Simulation summary

| Formula | Symmetry | Case | Theory | Remark | Result | experimental value |
|---|---|---|---|---|---|---|
| trigonal PbZnS₂ | P3m1, no. 156 | - | DFT (PBE) | - | CBM effective mass 0.45 mₑ | - |
| trigonal HgZn₇S₆Te₂ | P3m1, no. 156 | - | SevenNet-0 (machine-learned potential) | - | enthalpy of formation -0.6 eV/atom | - |
| orthorhombic HfNbTi₂O₈ | C222, no. 21 | - | TPSS | - | total magnetic moment per atom 0.1 Bohr magnetons per atom | - |
| CdZnV4O8 | F-43m | - | SevenNet-l3i5 (machine-learned potential) | - | min. optical phonon freq. at Γ (imag. as negative) -106.7 cm^-1 | - |
| rock-salt InN | Fm-3m | - | optB88-vdW | without LO-TO splitting | highest optical phonon frequency at Γ 238 cm^-1 | InN (F-43m): highest zone-centre phonon 457 cm⁻¹ (film, Raman scattering) |
| orthorhombic Sn₄SiC₃ | Pmm2, no. 25 | at 2 GPa | rVV10 | - | maximum distance from Sn to its first-shell neighbors 3.006 Å; volume strain ε_V -3.236 % | - |
| monoclinic TiPt₇Si₅Ge₃ | Pm, no. 6 | +2.25% uniaxial strain along [100], other dimensions held | DFT (PBEsol) | - | DOS within ~0.4 eV of E_F 0.421 states/eV per atom; strain energy E_s 5.184 meV atom⁻¹; uniaxial stress (+ tensile, − compressive) 4.740 GPa | - |
| trigonal Nb₃CN₂ | P3̄m1, no. 164 | - | MACE-MPA-0 (machine-learned potential) | - | elastic stiffness c44 140.7 GPa; Poisson's ratio (Voigt–Reuss–Hill average) 0.377; longitudinal sound velocity v_l (polycrystalline) 7.421 km/s; polycrystalline shear wave velocity 3.299 km/s; Debye temperature from elastic constants 496.3 K | - |
| tetragonal GST124 (GeSb₂Te₄) | I4̄m2, no. 119 | - | DFT (PBE) | - | enthalpy of formation 0.0 eV/atom | GeSb2Te4 (layered tetradymite-like, R-3m): formation enthalpy -79.14 kJ/mol (298 K, silver-saturated, extrapolated from 455-505 K, EMF of galvanic cells) |
| rocksalt yttrium monoselenide | - | - | AM05 | - | V/N 23 Å^3/atom | volume 23.76 Å³/atom (diffraction) |
| rhombohedral Y₂ScGaN₄ | R3̄m, no. 166 | on the lattice of Y2ScInN4 | revPBE | - | theoretical energy band gap 0.8 eV | - |
| ferroelectric orthorhombic zirconia | - | +0.8% uniaxial strain along [001] | DFT (PBE) | - | hole effective mass (harmonic mean over directions) 1.936 mₑ; strain energy E_s 0.647 meV atom⁻¹; uniaxial stress (+ tensile, − compressive) 2.481 GPa | - |
| chalcopyrite magnesium silicon arsenide | - | - | DFT (PBE) | - | theoretical energy band gap 1.3 eV | band gap 1.83 eV |
| trigonal CoPd₃Ni₂Si₃ | P3m1, no. 156 | - | DFT (PBEsol) | - | enthalpy of formation -0.3 eV/atom | - |
| trigonal Si₃H | P3̄m1, no. 164 | -1% biaxial strain in the (0001) plane | rev-vdW-DF2 | - | V/N 18 Å^3/atom | - |
| trigonal TiSn₄S₁₀ | P3̄m1, no. 164 | - | DFT (LDA) | doubtful: it includes the strain energy of another functional's geometry | enthalpy of formation -0.7 eV/atom | - |
| hexagonal Mg₄As₂Se | P6̄m2, no. 187 | - | MACE-MPA-0 (machine-learned potential) | - | V/N 28 Å^3/atom | - |
| orthorhombic TiMo | Cmmm, no. 65 | - | DFT (LDA) | without LO-TO splitting | highest optical phonon frequency at Γ 239 cm^-1 | - |
| FeMnB8 | P2/m | - | DFT (PBEsol) | - | enthalpy of formation -0.3 eV/atom | - |
| zincblende gallium nitride | F4̄3m, no. 216 | +2.4% biaxial strain in the (110) plane, other dimensions held | GW (G₀W₀@PBE) | - | theoretical energy band gap 2.4 eV | unstrained GaN (zincblende, F-43m): band gap 3.3 eV (low temperature) |
| SrGe2O5 | P-1 | - | rigid-ion Morse (force field) | doubtful | bulk elastic modulus 137 GPa | - |
| tetragonal ZrNb₂Co₉ | I4/mmm, no. 139 | - | DFT (PBE) | - | a 3.681 Å; cell length c 22.38 Å | - |
| Al4SbPS3 | P-6m2 | at 2 GPa | PET-OMat-S+D3(BJ) (machine-learned potential) | - | V/N 20 Å^3/atom | - |
| orthorhombic Y₂GaIn₂As | Amm2, no. 38 | - | DFT (PBE) | - | maximum distance from As to its first-shell neighbors 3.281 Å | - |
| orthorhombic yttrium orthoaluminate (YAlO₃) | Imma, no. 74 | -1% biaxial strain in the (001) plane | DFT (PBEsol) | - | a 5.145 Å; b lattice parameter 7.341 Å; cell length c 5.270 Å; ρ 5.469 g/cm^3; mean nearest-neighbour distance 1.950 Å; shortest Al–neighbor distance in the first coordination shell 1.877 Å | unstrained YAlO3 (orthorhombic perovskite, Pnma): density 5.35 g/cm³ |
| wurtzite beryllium telluride | - | - | GW (G₀W₀@PBEsol) | - | theoretical energy band gap 3.0 eV | BeTe (zinc blende, F-43m): band gap 2.8 eV (300 K, indirect, optical reflection) |
| ScHfRu2 | P4/mmm | - | AM05 | - | theoretical energy band gap 0.0 eV | - |
| Mg3Ru2 | P4132 | +1% biaxial strain in the (001) plane | DFT (PBE) | - | ρ 5.386 g/cm^3; mean nearest-neighbour distance 2.709 Å; shortest Ru–neighbor distance in the first coordination shell 2.552 Å; maximum distance from Ru to its first-shell neighbors 2.992 Å; strain perpendicular to the (001) plane -0.977 % | - |
| NaScO2 | I41/amd | - | DFT (PBEsol) | - | hole effective mass (harmonic mean over directions) 1.375 mₑ | - |
| cubic V₄GaS₈ | F4̄3m, no. 216 | -1.2% uniaxial strain along [001] | DFT (PBE) | - | V/N 18 Å^3/atom | unstrained V4GaS8 (F-43m): volume 17.34 Å³/atom (diffraction) |
| zinc-blende BeSe | F-43m | - | GW (G₀W₀@PBE) | - | theoretical energy band gap 3.9 eV | band gap 4.3 eV (adamantine, 300 K) |
| orthorhombic InLi₇O₄ | Pmmm, no. 47 | - | PBE+D3(BJ) | - | enthalpy of formation -1.5 eV/atom | - |